* rhombohedral GaScO3 in R32, rhombohedral: SevenNet-l3i5 (machine-learned potential) min. optical phonon freq. at Γ (imag. as negative) 155.4 cm⁻¹
* marcasite-type ruthenium diarsenide, (001) in-plane biaxial strain of +1.6%: MS2 atomic volume 16.9 A^3/atom [experiment: unstrained RuAs2 (Pnnm): volume 16.61 Å³/atom (diffraction)]
* KScSn2O6 in P4/mmm: PBE E_form -1.81 eV per atom
* monoclinic FeCr2AuO4 in C2/m, monoclinic: PBE E_form -1.27 eV per atom
* trigonal Zn4SSe2Te in P3m1, trigonal, (0001) in-plane biaxial strain of +1.6%: PBEsol+D3(BJ) atomic volume 22.6 A^3/atom
* tetragonal Co6NbTa in P4/mmm, tetragonal, sheared by +5.4% between the [110] and [001] axes: PBE electronic density of states near the Fermi level (within about 0.2 eV) 1.031 states/eV per atom, energy relative to the unstrained structure 18.17 meV atom⁻¹, σ_shear 8.979 GPa
* cubic Al2V3N in P4132, cubic: LAK electronic density of states near the Fermi level (within about 0.4 eV) 0.522 states/eV per atom
* orthorhombic Si2CN4 in Aea2, orthorhombic: GFN1-xTB (tight binding) atomic volume 14.3 A^3/atom
* trigonal ZrSi5C3Ge3 in P3m1, trigonal: PET-OMAD-S (machine-learned potential) min. optical phonon freq. at Γ (imag. as negative) -33.34 cm⁻¹
* hexagonal In9V3Si in P63/mmc, hexagonal: PBE max. atomic spin moment ms 0.000 μ_B
* Sc5FeN6 in P-3m1: PBE max. atomic spin moment ms 0.974 μ_B
* HfWN2 in P-3m1: PET-OMat-S (machine-learned potential) atomic volume 11.0 A^3/atom
* NbTaPdTe6, 2D slab: r2SCAN electronic density of states near the Fermi level (within about 0.2 eV) 0.220 states/eV per atom
* AgAu3S2 in C2/m: PBE avg. NN distance at the Ag site (12 neighbors) 3.300 Å
* cubic MgFeCo2 in Fm-3m, cubic: EAM (force field) (remark: without LO-TO splitting) highest-frequency Γ mode without LO–TO splitting 395 cm⁻¹
* paraelectric strontium bismuth tantalate in I4/mmm, tetragonal, P = 2 GPa: PBEsol reciprocal of the direction-averaged inverse hole effective mass 1.482 m_0